DFT results

When monoclinic Al2InBNP3 (Cm, No. 8) is calculated with hybrid DFT (HSE06), the computed band gap is 0.72 eV.
When trigonal AlBP2 (P3m1, No. 156) is calculated with DFT (PBEsol), the computed band gap is 0.29 eV.
When triclinic Y2W2O9 (P-1, No. 2) is calculated with HISS, the computed band gap is 5.13 eV.
When orthorhombic Sb4Se3 (Pnma, No. 62) is calculated with r2SCAN+D3(BJ), the computed band gap is 1.39 eV.
We ran hybrid DFT (HSE06) on MgHg2Cd2S5 (Imm2) (on the lattice of MgHg2Zn2S5) and found that its computed band gap is 1.71 eV.
We ran hybrid DFT (HSE06) on orthorhombic TaWMo2C4 (Pmm2, No. 25) and found that its computed band gap is 0.00 eV.
When rhombohedral ordered CdS0.25Se0.5Te0.25 (R3m, No. 160) is calculated with TM, the computed band gap is 0.00 eV.
We ran DFT (PBEsol) on hexagonal SiC (P63/mmc, No. 194) and found that its computed band gap is 0.00 eV. In the lab, SiC (6H, P63mc) shows a band gap of 3.03 eV (0 K, indirect).
When cubic MgLuYAl (F-43m, No. 216) is calculated with MS1, the computed band gap is 0.00 eV.
We ran hybrid DFT (HSE06) on rhombohedral NaAlHf2O6 (R3, No. 146) and found that its computed band gap is 6.83 eV.
We ran GW (G0W0 from r2SCAN) on triclinic ordered HgSe0.5S0.5 (P1, No. 1) and found that its computed band gap is 2.05 eV.
We ran hybrid DFT (HSE06) on cubic Cu2In (Fd-3m, No. 227) and found that its computed band gap is 0.00 eV.
We ran hybrid DFT (HSE06) on Li3PTeSe3 (Cm) and found that its computed band gap is 2.51 eV.
We ran hybrid DFT (HSE06) on CdSiP2 (I-42d) (+1.5% uniaxial strain along [100], other dimensions held) and found that its computed band gap is 2.01 eV. Experimentally, unstrained CdSiP2 (I-42d) has a band gap of 2.2 eV.
We ran hybrid DFT (HSE06) on tetragonal AcAgOSe (P4/nmm, No. 129) (biaxially strained by +1.5% in the (110) plane) and found that its computed band gap is 1.92 eV.
We ran DFT (PBEsol) on monoclinic Pd2B (C2/m, No. 12) and found that its computed band gap is 0.00 eV.
We ran M08-HX on Cd2Zn2Se3Te (Pm) (+2.25% shear strain between [001] and [010]) and found that its computed band gap is 4.15 eV.
When V2CGe (P63/mmc) (at 3 GPa) is calculated with MS-B86bl, the computed band gap is 0.00 eV. In experiments on V2CGe (MAX phase, P63/mmc) at ambient pressure, the band gap is 0 eV (a metal, no gap).
When triclinic Co4Sb3AsS4 (P1, No. 1) is calculated with DFT (LDA), the computed band gap is 0.42 eV.
When cubic Ra2LaMoO6 (Fm-3m, No. 225) is calculated with DFT (PBEsol), the computed band gap is 0.00 eV.
We ran DFT (PBEsol) on cotunnite-type BaH2 and found that its computed band gap is 2.49 eV.
We ran hybrid DFT (HSE06) on cubic ordered Ga0.75Al0.25P (P-43m, No. 215) and found that its computed band gap is 2.31 eV.
When orthorhombic Mg4NiRh (Cmmm, No. 65) is calculated with DFT (r2SCAN), the computed band gap is 0.00 eV.
When NiTi (P21/m) (+2% uniaxial strain along [100], other dimensions held) is calculated with TASK, the computed band gap is 0.00 eV. Measurements on unstrained NiTi (martensite, P21/m) find a band gap of 0 eV (metallic, no gap).